Simulation summary

* Cs2FCl [R-3m]: vdW-DF-cx bulk modulus 21 GPa
* NiSnO2Cl2, sheet, +1.5% uniaxial strain along a shortest lattice vector, other dimensions held: PBE maximum site-projected spin moment 1.551 μ_B, elastic strain energy 1.770 meV/atom, uniaxial stress as force per unit width (positive for tension) 1.571 N/m
* silver aluminum telluride AgAlTe2 [P4/mmm], at 1 GPa: PET-OMat-S (machine-learned potential) V/N 24 Å³/atom [experimental value: AgAlTe2 (I-42d) at ambient pressure: volume 29.31 Å³/atom (diffraction)]
* Ag6CSe [P-6m2]: r²SCAN (remark: doubtful: it includes the strain energy of another functional's geometry) ΔH_f 0.6 eV/atom
* Ge5Se2Te3 [R-3m], at 0.5 GPa: r²SCAN V/N 25 Å³/atom
* orthorhombic Ni2Si, +3% uniaxial strain along [100], other dimensions held: PBEsol avg. NN distance r_NN 2.308 Å, shortest Ni–X distance (X in the first shell) 2.290 Å, maximum first-shell bond length around nickel 2.790 Å
* AlCrP2S6, nanosheet: PBEsol net magnetic moment μ 0.1 μB per atom
* Mg2Si [Fm-3m]: MACE-MPA-0 (machine-learned potential) modulus of rigidity (Hill average) 32.66 GPa, isotropic Young's modulus in the Voigt–Reuss–Hill (VRH) scheme 80.36 GPa, C11 98.82 GPa, C12 25.11 GPa, C44 30.12 GPa, Poisson's ratio (Voigt–Reuss–Hill average) 0.230 [experimental value: shear modulus 47.6 GPa (Voigt average from measured stiffnesses), Young's modulus 117.7 GPa, C11 121 GPa (single crystal, 298 K, adiabatic), C12 22 GPa (300 K), C44 46.4 GPa (sound velocities), Poisson's ratio 0.18]